Computed values

At the PBE+D3(BJ) level, CdO2Sn [P21/m, No. 11] shows a volume per atom of 17.2 Å^3/atom.

At the SevenNet-0 (machine-learned potential) level, Co2PtRuSi8 [R3m, No. 160] shows a volume per atom of 14.2 Å^3/atom.

According to MACE-MPA-0+D3(BJ) (machine-learned potential), BaCaSb4O12 [P-31m] has a volume per atom of 14.7 Å^3/atom.

According to DFT-PBE, ordered GaAs0.25Sb0.75 [Pmm2, No. 25] has a volume per atom of 28.4 Å^3/atom.

According to rSCAN, vacancy-ordered double perovskite Cl6Rb2Ti [Fm-3m, No. 225] has a volume per atom of 27.4 Å^3/atom. Experiment gives it a volume of 27.13 Å³/atom (diffraction).

According to DFT-PBEsol, ordered Ge0.5Sn0.25Si0.25O2 [Pm, No. 6] (-1% biaxial strain parallel to (001)) has a volume per atom of 9.6 Å^3/atom.

According to PBE+D3(BJ), S4Se4Sn3Ti [P3m1, No. 156] (+1% uniaxial strain parallel to [0001]) has a volume per atom of 23.3 Å^3/atom.

At the MACE-MPA-0 (machine-learned potential) level, CrHfN3Zr [Imm2, No. 44] shows a volume per atom of 10.9 Å^3/atom.

According to DFT-PBE, CoPd [P-3m1, No. 164] has a volume per atom of 13.3 Å^3/atom.

According to CHGNet 0.3.0 (machine-learned potential), ZrCoBi [F-43m] (+1.5% biaxial strain in the (110) plane) has a volume per atom of 20.5 Å^3/atom.

According to PBE+D3(BJ), TaTe2 [Pa-3, No. 205] has a volume per atom of 26.1 Å^3/atom. As measured, TaTe2 (C2/m) has a volume of 26.32 Å³/atom (diffraction).

At the DFT-PBEsol level, O9Ti4Y2 [R3, No. 146] shows a volume per atom of 10.8 Å^3/atom.

According to MACE-MPA-0 (machine-learned potential), Zr3TiO8 [P-4m2] has a volume per atom of 11.4 Å^3/atom.

According to DFT-PBE, BGaNP [P3m1, No. 156] has a volume per atom of 12.0 Å^3/atom.

At the MACE-MPA-0 (machine-learned potential) level, BiFeO3 [R3c, No. 161] (+1.5% biaxial strain parallel to (0001)) (remark: not the ground state) shows a volume per atom of 13.4 Å^3/atom. When unstrained BiFeO3 (R3c) is measured, the volume is 12.46 Å³/atom (298 K, diffraction).

At the optB86b-vdW level, N2NbTi [P4/mmm, No. 123] shows a volume per atom of 10.1 Å^3/atom.

According to DFT-PBE, ordered Hf0.25Zr0.75Se2 [R-3m, No. 166] has a volume per atom of 23.8 Å^3/atom.

At the rigid-ion Morse (force field) level, α-Al2O3 [R-3c] (-2.4% biaxial strain in the (0001) plane) shows a volume per atom of 8.1 Å^3/atom. Experimentally, unstrained Al2O3 (R-3c) has a volume of 8.50 Å³/atom (diffraction).

According to DFT-PBEsol, gamma-N4Si3 [Fd-3m, No. 227] has a volume per atom of 8.3 Å^3/atom. As measured, N4Si3 (P63/m) has a volume of 10.40 Å³/atom (295 K, diffraction).

At the DFT-PBEsol level, Pb2HfTiO6 [Pmm2] (-1% uniaxial strain along [010]) shows a volume per atom of 13.3 Å^3/atom.

According to DFT-PBE, AsCd2Li2N [R3m, No. 160] (under 10 GPa) has a volume per atom of 15.1 Å^3/atom.

According to DFT (LDA), Bi4Si3O12 [I-43d] has a volume per atom of 13.9 Å^3/atom. In experiments on it, the volume is 14.38 Å³/atom (diffraction).

According to DFT-PBE, Al5CoNi [Cm, No. 8] has a volume per atom of 13.9 Å^3/atom.

At the DFT (LDA) level, SnSiO4 [P-421m] shows a volume per atom of 9.6 Å^3/atom.